We ran DFT (PBEsol) on a neutral Te vacancy (next to 1 Bi and 2 Sc) in a sheet of BiScSeTe2 (20-atom cell) (remark: doubtful) and found that its ionisation energy is 4.9 eV.

We ran DFT (PBEsol) on a neutral O vacancy (V_O) (next to 1 Hf and 2 Zr) in ordered Hf0.5Zr0.25Ti0.25O2 in Pm, monoclinic (24-site supercell, all Δμ = 0 relative to the elemental phases) and found that its formation enthalpy is 5.9 eV.

When a (0 1 0) slab of Y2Sc3N5 in Immm, orthorhombic (slab thickness = 4.7 Å) is calculated with DFT (PBEsol), the E_vac − E_CBM is 2.7 eV.

When a substitutional Ga impurity at the Si site (Ga_Si) in C54 titanium disilicide in Fddd, orthorhombic (x_Ga = 6.25%) is calculated with DFT (PBE), the lattice parameter a is 4.824 Å, the unit cell dimension b is 8.292 Å, the c-axis lattice parameter is 8.595 Å, the average bond length at the dopant site (10 nearest neighbors) is 2.713 Å and the relative change in mean atomic volume is 1.114 %.

We ran HSE06@PBE on a (1 0 0) slab of In2AlP3 in I-4m2, tetragonal (slab thickness = 6.1 Å) and found that its E_vac − E_CBM is 4.6 eV.

When a 2D sheet of ZrSSe in P-3m1, trigonal (4-layer-thick film) is calculated with r2SCAN+rVV10, the E_vac − E_CBM is 5.9 eV.

When a (1 1 0) slab of body-centered cubic tungsten (slab thickness = 13.5 Å) is calculated with EAM (force field), the surface energy σ is 2.3 J m-2. As measured, W (Im-3m) has a mean surface energy of 2.9 J/m² (crystal-vapor).

We ran DFT (PBE) on the (001) surface of Ti in Fm-3m (4.1 Å film) and found that its calculated bandgap energy is 0.0 eV. Measurements on bulk Ti (P63/mmc) find a band gap of 0 eV (a metal, no gap).

When a neutral F vacancy (V_F) in α-aluminum fluoride in R-3c, rhombohedral (in the aluminum-rich limit, using a cell of 32 atoms) is calculated with DFT-LDA (remark: doubtful: it includes the strain energy of another functional's geometry), the formation enthalpy is 2.2 eV.

When a 2D sheet of YNbSe4 in P2/m, monoclinic (3-layer-thick film) is calculated with r2SCAN meta-GGA, the N(E) within ~0.2 eV of E_F is 0.154 states/eV per atom.

We ran PW91 on a neutral Ti vacancy (V_Ti) in ZrTiNbN3 in Imm2, orthorhombic (supercell of 30 atoms) and found that its N(E) within ~0.4 eV of E_F is 0.384 states/eV per atom.

When a sheet of In2SeS in P-3m1 (1 layer) is calculated with PBE+D3(BJ) (remark: doubtful), the E_vac − E_CBM is 4.4 eV.

We ran DFT (PBE) on a (1 1 0) slab of Na4H3F in P4/mmm, tetragonal (slab thickness = 4.8 Å) and found that its ionisation energy is 4.3 eV.

When Mn2RuPtP2 in Pmn21 is calculated with PET-OMat-S (machine-learned potential), the volume per atom is 14 Å3/atom.

When the (10-10) surface of InVC2 in P63mc (14.8 Å film) is calculated with DFT (PBEsol), the calculated bandgap energy is 0.0 eV.

When a 2D sheet of ordered Hf0.8Ti0.2Se2 in C2/m, monoclinic (layer number N = 1) is calculated with PBE+D3(BJ), the ΔE_f is -1.2 eV atom⁻¹.

We ran r2SCAN+D3(BJ)-ATM on SnS2 (tin disulfide) in P42/nmc, tetragonal and found that its low-frequency dielectric constant is 10. In the lab, SnS2 (P-3m1) shows a static permittivity of 6.2 (along c).

When a (0001) slab of ordered W0.8Mo0.2 in R-3m, rhombohedral (slab thickness = 4.6 Å) is calculated with DFT (PBEsol), the surface energy σ is 3.8 J m-2.

When thortveitite (scandium disilicate) in C2/m, monoclinic is calculated with DFT (PBE), the ΔE_f is -3.2 eV atom⁻¹.

When the (11-20) surface of CoAl in R-3m (9.4 Å film) is calculated with DFT (PBEsol), the surface energy σ is 2.1 J m-2.

We ran DFT-LDA on ZrSnO4 in P21/c, monoclinic and found that its bulk modulus B_0 is 237 GPa.

When a neutral Nb-on-W antisite defect (Nb_W) in NbWS2Se2 in P3m1, trigonal (supercell of 24 atoms) is calculated with DFT-LDA (remark: doubtful), the N(E) within ~0.4 eV of E_F is 0.510 states/eV per atom.

When a (1 1 0) slab of ordered Mg0.5Hg0.5S in P4/mmm, tetragonal (slab thickness = 10.9 Å) is calculated with DFT (PBE), the mean NN distance is 2.637 Å, the film thickness measured between the outermost atomic centers is 8.527 Å and the closest atom–atom distance is 2.512 Å.

When a neutral Re-on-Ta antisite in TaRe in Cmmm (32-atom cell) is calculated with r2SCAN meta-GGA, the N(E) within ~0.4 eV of E_F is 0.535 states/eV per atom.